Computed values

NbPtBe in Pnma / r²SCAN / magnetic moment: 0.0 μB/atom
Te<sub>11</sub>Cl<sub>2</sub> in C2 / r2SCAN+D3 / mean atomic volume: 34 Å^3/atom
C14 Nb<sub>2</sub>Ni<sub>3</sub>Si / PBE / formation energy: -0.5 eV/atom
Gd2N2H in Cm / r²SCAN / formation energy: -1.4 eV/atom
orthorhombic YMnO3 in Pnma / r2SCAN+U+rVV10 / largest atomic magnetic moment: 3.34 μB / spontaneous magnetization: 0.83 T / FM stabilisation energy against the most favourable competing order: 2 meV per magnetic atom [experiment: ordered moment = 3.1 μB (orthorhombic, for Mn, helical magnetic structure, neutron diffraction); YMnO3 (hexagonal, P63cm): saturation moment per atom = 0.04 μB (in a saturating field, average per Mn over oxygen-deficient strained film on Al2O3 with coexisting ferromagnetic and antiferromagnetic regions, SQUID magnetometry)]
Gd<sub>3</sub>Ag<sub>2</sub>AuAl<sub>3</sub> in P-62m / r²SCAN / crystallographic density D<sub>x</sub>: 8.29 g/cm^3 / energy above the lowest-energy combination of other phases: 22 meV/atom / cohesive energy of the solid: 4.09 eV/atom / density of states at the Fermi level: 0.49 per eV per atom
ZnMn2O4 in Fddd / r2SCAN+U+rVV10 / crystallographic density D<sub>x</sub>: 5.29 g/cm^3 [experiment: ZnMn2O4 (hetaerolite, I41/amd): density = 5.2 g/cm³]
Ba<sub>2</sub>RuH<sub>6</sub> in Fm-3m / HSE06 / mean atomic volume: 14 Å^3/atom
Li<sub>3</sub>FeSiO<sub>5</sub> in P1 / r2SCAN+U / largest atomic magnetic moment: 3.93 μB / spontaneous magnetization: 0.00 T / FM stabilisation energy against the most favourable competing order: -65 meV per magnetic atom
Rb<sub>3</sub>HgCl<sub>5</sub> in Fm-3m / r2SCAN+rVV10 / formation energy: -1.7 eV/atom
CsCu<sub>3</sub>O<sub>4</sub> in P4/mmm / r2SCAN+rVV10 / magnetic moment: 0.0 μB/atom
LiSmS2 in P-3m1 / vdW-DF-cx / mean atomic volume: 21 Å^3/atom
orthorhombic AgF<sub>2</sub> / rev-vdW-DF2 / largest atomic magnetic moment: 0.32 μB / spontaneous magnetization: 0.00 T / FM stabilisation energy against the most favourable competing order: -13 meV per magnetic atom [experiment: ordered moment = 0.66 μB (orthorhombic, for Ag, 4.2 K)]
CaNi2As2 in P4/nmm / r²SCAN / shear elastic modulus: 41 GPa / Young modulus: 108 GPa
chalcopyrite CdSiP<sub>2</sub> / r2SCAN+rVV10 / magnetic moment: 0.0 μB/atom
CeNiAl in P-62m / r²SCAN / crystallographic density D<sub>x</sub>: 6.84 g/cm^3 / energy above the lowest-energy combination of other phases: -33 meV/atom / cohesive energy of the solid: 4.62 eV/atom / density of states at the Fermi level: 0.64 per eV per atom
RbPt<sub>2</sub>S<sub>3</sub> in R-3m / HSE06 / computed E<sub>g</sub>: 2.1 eV
SbSI in Pnma / optB86b-vdW / magnetic moment: 0.0 μB/atom
RbMoReAs<sub>2</sub> in Amm2 / r²SCAN / mean atomic volume: 29 Å^3/atom
Heusler Au2InTb / r²SCAN (remark: 4f moments left out) / magnetic moment: 0.0 μB/atom
InCl in Pnma / PBE / mean atomic volume: 31 Å^3/atom [experiment: InCl (P213): volume = 29.56 Å³/atom (diffraction)]
L12 Mn<sub>3</sub>Ge / r²SCAN / shear elastic modulus: 68 GPa / Young modulus: 160 GPa
LiNiFe4O8 in R3m / r2SCAN+U / crystallographic density D<sub>x</sub>: 4.84 g/cm^3 / energy above the lowest-energy combination of other phases: 65 meV/atom
Li<sub>3</sub>N in P6/mmm / PBE / crystallographic density D<sub>x</sub>: 1.31 g/cm^3 / energy above the lowest-energy combination of other phases: -331 meV/atom / cohesive energy of the solid: 2.90 eV/atom [experiment: density = 1.3 g/cm³]
Cr<sub>3</sub>B<sub>4</sub> in Immm / r²SCAN / K<sub>0</sub>: 238 GPa
Cr<sub>2</sub>S<sub>2</sub>BrCl in P3m1 / r2SCAN+rVV10 / computed E<sub>g</sub>: 1.1 eV
BeP<sub>2</sub>O<sub>6</sub> in I-42d / r²SCAN / formation energy: -2.5 eV/atom
LiCuS in F-43m / HSEsol / computed smallest direct band-gap energy E<sub>g</sub>,dir: 2.27 eV / crystallographic density D<sub>x</sub>: 4.08 g/cm^3 / energy above the lowest-energy combination of other phases: -16 meV/atom
Ti<sub>2</sub>O<sub>3</sub>(SO<sub>4</sub>) in F222 / HSE06 / formation energy: -2.5 eV/atom
KCdAs in P4/nmm / the RPA on formation and cohesion (on PBEsol's orbitals) (remark: from grey As) / formation energy E<sub>f</sub> at the RPA level: -0.50 eV/atom
SrCuFeF<sub>7</sub> in C2/c / r²SCAN / largest atomic magnetic moment: 3.95 μB / spontaneous magnetization: 0.00 T / FM stabilisation energy against the most favourable competing order: -46 meV per magnetic atom
anti-ThCr2Si2-type La<sub>2</sub>BiO<sub>2</sub> / r²SCAN / crystallographic density D<sub>x</sub>: 7.27 g/cm^3 / energy above the lowest-energy combination of other phases: -101 meV/atom / cohesive energy of the solid: 6.09 eV/atom / density of states at the Fermi level: 0.15 per eV per atom